DFT results

Sn$_6$Se$_5$ [C2/m] | PBEsol | enthalpy of formation -0.32 eV atom⁻¹
MnSn2O2Cl2 [C2/m], sheet, 1 layer | rVV10 (remark: not the ground state) | enthalpy of formation -1.33 eV atom⁻¹
Sn$_2$CaS$_5$ [P$\bar{1}$] | PET-MAD-S 1.6 (machine-learned potential) | enthalpy of formation -0.92 eV atom⁻¹
La2YGa3N6 [C2] | SOGGA | enthalpy of formation -1.02 eV atom⁻¹
In$_3$Cu$_2$Y$_3$ [P$\bar{6}$2m] | LDA (remark: doubtful: it includes the strain energy of another functional's geometry) | enthalpy of formation -0.47 eV atom⁻¹
GeTiO4 [Pmmm] | AM05 (remark: doubtful: it includes the strain energy of another functional's geometry) | enthalpy of formation -2.36 eV atom⁻¹
InSc$_2$Si$_2$ [P4/mbm] | r²SCAN | enthalpy of formation -0.64 eV atom⁻¹
FeGdC$_2$ [Amm2] | MACE-MPA-0 (machine-learned potential) | enthalpy of formation -0.30 eV atom⁻¹
Sn2Te5 [C2/m] | HSE06 | enthalpy of formation -0.10 eV atom⁻¹
L12 AlNi$_3$ | vdW-DF2 (remark: doubtful: it includes the strain energy of another functional's geometry) | enthalpy of formation -0.36 eV atom⁻¹; vs experiment: formation enthalpy -160 kJ/mol (give or take 0.017, at room temperature, by solution calorimetry)
ordered Sn$_{0.5}$Ge$_{0.5}$As$_2$Te$_4$ [C2/m] | r2SCAN+rVV10 | enthalpy of formation -0.03 eV atom⁻¹
Cu4SnSiSe2Te4 [Cm] | PBEsol | enthalpy of formation -0.11 eV atom⁻¹
ordered Sn$_{0.5}$Ge$_{0.5}$Se [P2$_1$/m] | r2SCAN+rVV10 | enthalpy of formation -0.34 eV atom⁻¹
AlPtSr$_2$ [R3m] | MACE-MPA-0 (machine-learned potential) | enthalpy of formation -0.66 eV atom⁻¹
CaAs2 [Pnma] | LDA (remark: doubtful: it includes the strain energy of another functional's geometry) | enthalpy of formation -0.78 eV atom⁻¹
TaLaBa$_2$O$_6$ [C2/m] | HSE06 | enthalpy of formation -3.25 eV atom⁻¹
GaNi$_2$Mg [P4/mmm] | HSE06 (remark: doubtful: it includes the strain energy of another functional's geometry) | enthalpy of formation -0.35 eV atom⁻¹
Zn$_6$AgZr$_2$ [P6/mmm] | vdW-DF3-opt2 (remark: doubtful: it includes the strain energy of another functional's geometry) | enthalpy of formation -0.21 eV atom⁻¹
Cd2Zn2Se3Te [Pm] | vdW-DF2 (remark: doubtful: it includes the strain energy of another functional's geometry) | enthalpy of formation -0.56 eV atom⁻¹
Bi$_2$PtRbCs [Cmcm] | LDA (remark: doubtful: it includes the strain energy of another functional's geometry) | enthalpy of formation -0.36 eV atom⁻¹
SnHfO$_4$ [I4$_1$/amd] | PBEsol | enthalpy of formation -2.45 eV atom⁻¹
CdAl$_3$Pd$_{12}$ [Im$\bar{3}$m] | PET-OMat-S (machine-learned potential) | enthalpy of formation -0.52 eV atom⁻¹
Mg4Pt2Ag [R-3m] | PBEsol | enthalpy of formation -0.59 eV atom⁻¹
NbCs$_2$Cl$_4$I$_2$ [I4/mmm] | r2SCAN+SOC (remark: doubtful: it includes the strain energy of another functional's geometry) | enthalpy of formation -1.72 eV atom⁻¹